DFT results

We ran LDA on Hf2WAlGa2 (C2/m) (remark: doubtful: it includes the strain energy of another functional's geometry) and found that its ΔEf is -0.35 eV per atom.

When the (100) tetragonal CaPd2InGa surface (P4/nmm, no. 129) (8.7 Å film) is calculated with WC, the electron work function is 3.89 eV.

When the (101) tetragonal Sr4IrAu surface (P4/mmm, no. 123) (16.9 Å film) is calculated with optPBE-vdW, the calculated band gap is 0.00 eV.

We ran HSE06 on the (001) orthorhombic Pd4Ag surface (Immm, no. 71) (6.9 Å film) and found that its calculated band gap is 0.00 eV.

We ran HSE06+D3(BJ) on a nanosheet of monoclinic HfSeTe (C2/m, no. 12) (3 layers) and found that its calculated min. direct gap is 0.637 eV.

We ran PBEsol on the (001) monoclinic RbHgSbSe3 surface (P21/c, no. 14) (4.2 Å film) and found that its electron affinity is 3.63 eV.

We ran rVV10 on P substituting for Se (next to 1 Bi and 2 Sb) in Bi3Sb3Se2Te7 (Cm) (1 in 6) and found that its calculated widest band gap in the vicinity of the Fermi level is 0.231 eV and its calculated energy gap between occupied and unoccupied states is 0.000 eV.

We ran HISS on the (100) tetragonal SrAg2GaS4 surface (I-42m, no. 121) (16.8 Å film) and found that its electron work function is 6.77 eV.

We ran r2SCAN on a neutral Au-on-In antisite in Au3In4 (I-43d) (28-atom cell) and found that its mean outward relaxation of the nearest neighbours around the defect is -0.033 angstrom and its maximum host-atom displacement is 0.128 angstrom.

When the (100) tetragonal YRh2GaSi surface (P4/nmm, no. 129) (8.1 Å film) is calculated with PBEsol (remark: doubtful), the average DOS within approximately ±0.2 eV of the Fermi level is 0.531 states/eV per atom.

When Cd_Sn in Heusler MnCo2Sn (25% Cd) is calculated with TASK, the average DOS within approximately ±0.4 eV of the Fermi level is 0.694 states/eV per atom, the spin polarization ratio near the Fermi energy is -41.97 %, the net spin magnetisation per cell is 22.81 Bohr magnetons and the largest local magnetic moment (spin contribution) is 3.660 Bohr magnetons.

We ran PBEsol on the (100) tetragonal BaIn2Te4 surface (I422, no. 97) (12.7 Å film) and found that its calculated min. direct gap is 1.162 eV.

We ran PBEsol on S_Ga in tetragonal Ga2Te5 (I4/m, no. 87) (1 in 8) (remark: doubtful) and found that its net spin magnetisation per cell is 0.492 Bohr magnetons and its largest local magnetic moment (spin contribution) is 0.051 Bohr magnetons.

When the (001) cubic SnO2 surface (Fd-3m, no. 227) (4.5 Å film) is calculated with r2SCAN, the E_vac − E_VBM is 6.59 eV. Measurements on SnO2 (rutile, P42/mnm) find an ionisation energy of 8.5 eV.

When triclinic Ba4Mn3NiAs4N2 (P1, no. 1) is calculated with MACE-MPA-0 (machine-learned potential), the average volume per atom is 21.7 A^3/atom.

We ran r2SCAN on the (100) orthorhombic TaMoSi surface (Pnma, no. 62) (3.4 Å film) and found that its specific surface energy is 2.79 J m⁻².